HSEsol+SOC run on LiNSTh (space group R-3m) finished: computed lowest direct bandgap = 2.809 eV
PET-MAD-S 1.6 (machine-learned potential) run on Ge2Si (space group I4_1/amd), biaxially strained by +1% in the (110) plane finished: strain energy per atom = 1.682 meV/atom, avg. in-plane stress (+ = tension) = 1.194 GPa
MACE-MPA-0 (machine-learned potential) run on zinc-blende HgSe (space group F-43m), -1% uniaxial strain along [111] (remark: without LO-TO splitting) finished: ω_max(Γ) = 106 cm-1; vs expt.: unstrained HgSe (F-43m): highest zone-centre phonon = 132 cm⁻¹ (far-infrared reflectivity)
LDA run on HgS2Sn (space group R-3m) (remark: doubtful: it relaxed to a cell whose proportions differ from the given one's by over 8%) finished: average volume per atom = 23.1 Å^3/atom